First-principles data

Formula  Space group  System  Method  Remark  Calculated Eg [eV]  observed
InGa6P5As2  R3m  uniaxial strain ∥ [11-20]: -0.75%  PBEsol  -  0.35  -
AgAlSe2  P3m1  uniaxial strain ∥ [1-100]: +1.5%  HSE06  -  1.87  unstrained AgAlSe2 (I-42d): band gap = 2.55 eV
Mg2PbSiPAs3  P1  -  DD-RSH-CAM  -  1.30  -
MoGeAs  P3212  -  r²SCAN  -  0.00  -
ordered ZnS0.5Te0.5  P3m1  uniaxial strain ∥ [11-20]: +1%  HSE06  -  1.28  unstrained ZnS0.5Te0.5 (alloy): band gap = 2.36 eV
Ga4C3  R-3m  under biaxial strain of +0.8% in the (0001) plane  mBJ  -  1.05  -
Na2SnSTe2  P3m1  -  HSE06  -  0.00  -
TiV2MoO6  R3  under biaxial strain of +2.4% in the (11-20) plane  r²SCAN+rVV10  doubtful: the gap is so narrow that the bands may be crossed or inverted  0.05  -